Computed values

Calculations on rhombohedral barium metatitanate (+2% (101̄0) biaxial strain) with vdW-DF-C09 yield a computed lowest direct band-gap energy E_dir of 2.704 eV. When unstrained BaTiO3 (tetragonal, P4mm) is measured, the smallest direct gap is 3.13 eV (single crystal, 298 K, from k^2 extrapolation, optical absorption edge).
With DFT-HSE06, we obtain for PbZn3O4 [P-4m2] a computed lowest direct band-gap energy E_dir of 2.185 eV and a harmonic mean of the directional hole effective masses of 1.439 m_e.
Calculations on sodium tetrathiophosphate [Pmn2₁] (constrained to the Ag₃PS₄ lattice) with HSEsol yield a computed lowest direct band-gap energy E_dir of 3.593 eV. Measurements on unstrained Na3PS4 (P-421c) find a band gap of 4.05 eV (powder, UV-vis diffuse reflectance).
Calculations on Si₇Ge₉ [P3m1] with HISS yield a computed lowest direct band-gap energy E_dir of 1.307 eV.